Ba-Zn-Sn compound Ba2Zn2Sn (C2/c), lattice fixed to that of Ba2Au2Sn / HISS / calculated band gap: 0.00 eV
tin molybdenum selenide (SnMo2Se8) (P-3m1) / HSE03+SOC / calculated band gap: 0.00 eV
Mo-Al compound MoAl (Pmma) / r²SCAN / calculated band gap: 0.00 eV
Mn-Pd-Au compound MnPd4Au (P-1) / HSE06 / calculated band gap: 0.00 eV
Cd1 S1 Te2 Zn2 (C222) / r²SCAN+SOC / calculated band gap: 0.20 eV
niobium titanium tantalum carbide (Nb2TiTa2C5) (R3m), at 4 gigapascals / GGA-PBEsol / calculated band gap: 0.00 eV
Al1 Ba1 F1 O4 Sr2 (I4/mcm), under biaxial strain of -0.8% in the (110) plane / r²SCAN / calculated band gap: 5.14 eV
Mo-W-Pt-Cu compound Mo2WPt6Cu3 (Cmmm), under biaxial strain of +2% in the (001) plane / WC / calculated band gap: 0.00 eV
Ga1 In1 O6 Sc1 Ti1 (R3) / GGA-PBEsol / calculated band gap: 0.00 eV
Lu-Ni-Pb compound LuNiPb (P6_3mc), at 2 gigapascals / r²SCAN / calculated band gap: 0.00 eV
Al1 As2 In3 P2 (P1), lattice fixed to that of In3AlP2Sb2 / rSCAN / calculated band gap: 0.40 eV
ordered NiGe0.4Si0.6 (P2/m), at 4.5 gigapascals / LDA / calculated band gap: 0.00 eV
Sr-Au-Ga compound SrAu3Ga (I4mm) / PBEsol+SOC / calculated band gap: 0.00 eV
Hg1 Se3 Te3 Zn5 (P3m1) / HSE06 / calculated band gap: 1.28 eV
C1 F1 N1 (I4mm) / HSE06+D3(BJ) / calculated band gap: 7.60 eV
potassium rubidium lithium telluride (KRb3Li4Te4) (P-1) / GW (G0W0 from r²SCAN) / calculated band gap: 3.82 eV
C1 Mo2 P2 Sr2 (C2/m) / MGGAC / calculated band gap: 0.00 eV
Ag1 Al1 Na1 S4 Tl1 (I-4) / HSE06 / calculated band gap: 2.22 eV
ordered Zn0.25Hg0.75P2 (C2/m) / HSE06+D3(BJ) / calculated band gap: 0.00 eV
LiAlSe2 (I-42d), -2.4% uniaxial strain along [100] / GGA-PBEsol / calculated band gap: 2.93 eV [experimental value: unstrained LiAlSe2 (Pna21): band gap = 3.6 eV (powder, optical band gap)]
Hg1 S1 Se1 Zn1 (P6_3mc) / B3PW91 / calculated band gap: 1.45 eV
Ba-Ir-Ga compound BaIr2Ga5 (Immm), sheared by +4.5% between the [001] and [100] axes / HSE06 / calculated band gap: 0.00 eV
C5 Hf1 Nb1 Ta2 Zr1 (Imm2), under biaxial strain of +3% in the (001) plane / r²SCAN / calculated band gap: 0.00 eV
Ge5 O12 Si1 (Cm), at 3 gigapascals / HSE06 / calculated band gap: 5.58 eV
CaLu2O4 (Fd-3m) / CAM-B3LYP / calculated band gap: 8.52 eV
strontium iron copper oxide (Sr3Fe2CuO8) (Pmmm) / GGA-PBEsol / calculated band gap: 0.00 eV
RuCoCu2Al2 (Fmm2) / r²SCAN+rVV10 / calculated band gap: 0.00 eV
SnZnO2 (P21/m), at 15 GPa / rev-vdW-DF2 / calculated band gap: 0.19 eV
Ag-Ga compound Ag7Ga (Fmmm) / GGA-PBEsol / calculated band gap: 0.00 eV
Ru2RhAl4 (R-3m) / HSE06 / calculated band gap: 0.00 eV
AuS2Cl (C2221) / r²SCAN+D3(BJ) / calculated band gap: 1.18 eV
platinum telluride (PtTe2) (P6_3mc) / HSE06 / calculated band gap: 0.00 eV [experimental value: PtTe2 (1T monolayer, P-3m1): band gap = 0.51 eV (monolayer, film, scanning tunneling spectroscopy)]